Computed values

## Cd2At3Br (Pmm2)
r2SCAN+rVV10 shifted to the HSE06 gap results
refractive index along the a axis at 589 nm: 2.38
real part of the refractive index for E ∥ b at 589 nm: 2.47
n_c(589 nm): 2.40

## CsSrDyCl6 (P312)
r2SCAN+rVV10 shifted to the HSE06 gap results
real part of the refractive index at 589 nm with the electric field perpendicular to c: 1.62
n_c(589 nm): 1.61

## Cs3Bi3SnS8 (R-3m)
r2SCAN+rVV10 shifted to the HSE06 gap results
real part of the refractive index at 589 nm with the electric field perpendicular to c: 2.90
n_c(589 nm): 2.59

## PbFe2O(BO3)2 (R32)
r2SCAN+U shifted to the HSE06 gap results
real part of the refractive index at 589 nm with the electric field perpendicular to c: 1.82
n_c(589 nm): 1.92

## NiCo3Cr8S16 (R3m)
r2SCAN shifted to the HSE06 gap results
real part of the refractive index at 589 nm with the electric field perpendicular to c: 3.67
n_c(589 nm): 3.77

## RbGe3P3 (Pmc21)
r2SCAN+rVV10 shifted to the HSE06 gap results
refractive index along the a axis at 589 nm: 3.33
real part of the refractive index for E ∥ b at 589 nm: 3.00
n_c(589 nm): 3.29

## Rb2Cd2BiAs (P4mm)
r2SCAN+rVV10 shifted to the HSE06 gap results
real part of the refractive index at 589 nm with the electric field perpendicular to c: 3.98
n_c(589 nm): 3.51

## RbKZrO3 (C2/c)
r2SCAN shifted to the HSE06 gap results
refractive index along the a axis at 589 nm: 1.71
n(589 nm, E ⊥ ab): 1.77
real part of the refractive index for E ∥ b at 589 nm: 1.79

## La3NS3 (Pnma)
r2SCAN shifted to the HSE06 gap results
refractive index along the a axis at 589 nm: 2.70
real part of the refractive index for E ∥ b at 589 nm: 2.68
n_c(589 nm): 2.68

## AgV2(PO4)(P2O7) (C2/c)
r2SCAN+U shifted to the HSE06 gap results
refractive index at 589 nm for light polarized at 13° to a: 1.78
real part of the refractive index for E ∥ b at 589 nm: 1.84
n at 589 nm along the indicatrix axis 11° from the crystallographic c axis: 1.90

## orthorhombic dicalcium silicide (Pnma)
r2SCAN shifted to the HSE06 gap results
refractive index along the a axis at 589 nm: 4.10
real part of the refractive index for E ∥ b at 589 nm: 4.38
n_c(589 nm): 5.18
measured: Ca2Si (Pnma): refractive index 3.53 (film, transmission and reflection spectra)

## CsYCo2Br8 (C2/m)
r2SCAN+U+rVV10 shifted to the HSE06 gap results
real part of the refractive index for E ∥ b at 589 nm: 1.82
refractive index at 589 nm for light polarized at 37° to a: 1.83
n at 589 nm along the indicatrix axis 25° from the crystallographic c axis: 1.87

## Cs5CrCl8 (Cmmm)
r2SCAN+U+rVV10 shifted to the HSE06 gap results
refractive index along the a axis at 589 nm: 1.57
real part of the refractive index for E ∥ b at 589 nm: 1.56
n_c(589 nm): 1.57

## Na3Ag2HP4O14 (P-1)
r2SCAN shifted to the HSE06 gap results
refractive index at 589 nm for light polarized at 33° to a: 1.60
n at 589 nm along the indicatrix axis 21° from the crystallographic c axis: 1.81
refractive index for 589 nm light polarised at an angle of 58° to the b-axis: 2.44

## CsMn4As3 (P4/mmm)
r2SCAN shifted to the HSE06 gap results
real part of the refractive index at 589 nm with the electric field perpendicular to c: 3.54
n_c(589 nm): 3.57

## RbCmCl4 (P-1)
r2SCAN+rVV10 shifted to the HSE06 gap results
refractive index for 589 nm light polarised at an angle of 29° to the b-axis: 1.73
refractive index at 589 nm for light polarized at 39° to a: 1.75
n at 589 nm along the indicatrix axis 14° from the crystallographic c axis: 1.77

## SbOF3 (P21/c)
r2SCAN+rVV10 shifted to the HSE06 gap results
n at 589 nm along the indicatrix axis 54° from the crystallographic c axis: 1.61
real part of the refractive index for E ∥ b at 589 nm: 1.63
refractive index at 589 nm for light polarized at 11° to a: 1.69

## C11H9ClCuN9 (P21/m)
r2SCAN+rVV10 shifted to the HSE06 gap results
refractive index at 589 nm for light polarized at 32° to a: 1.52
n at 589 nm along the indicatrix axis 29° from the crystallographic c axis: 2.27
real part of the refractive index for E ∥ b at 589 nm: 2.32

## C14H10Cl2Fe2O4Si (C2/c)
r2SCAN+rVV10 shifted to the HSE06 gap results
refractive index at 589 nm for light polarized at 45° to a: 1.83
real part of the refractive index for E ∥ b at 589 nm: 1.92
n at 589 nm along the indicatrix axis 14° from the crystallographic c axis: 1.97

## CuMnO2 (C2/m)
r2SCAN+U shifted to the HSE06 gap results
refractive index at 589 nm for light polarized at 37° to a: 2.46
n at 589 nm along the indicatrix axis 26° from the crystallographic c axis: 2.94
refractive index for 589 nm light polarised at an angle of 11° to the b-axis: 3.22

## Sm2Mo2O7 (I41/a)
r2SCAN+U shifted to the HSE06 gap results
real part of the refractive index at 589 nm with the electric field perpendicular to c: 2.33
n_c(589 nm): 2.35

## Rb2TiW3O12 (C2)
r2SCAN shifted to the HSE06 gap results
real part of the refractive index for E ∥ b at 589 nm: 2.10
n at 589 nm along the indicatrix axis 52° from the crystallographic c axis: 2.16
refractive index at 589 nm for light polarized at 19° to a: 2.24

## parafransoletite (Ca3Be2(HPO4)2(PO4)2·4H2O)
r2SCAN shifted to the HSE06 gap results
real part of the refractive index for E ∥ b at 589 nm: 1.58
n at 589 nm along the indicatrix axis 21° from the crystallographic c axis: 1.58
refractive index at 589 nm for light polarized at 14° to a: 1.61
measured: refractive index 1.562 (parafransoletite, at 589 nm, least principal value)

## CsRb2YBr6 (P21/c)
r2SCAN+rVV10 shifted to the HSE06 gap results
n at 589 nm along the indicatrix axis 9° from the crystallographic c axis: 1.72
refractive index (589 nm, nearly ⊥ bc plane): 1.72
real part of the refractive index for E ∥ b at 589 nm: 1.73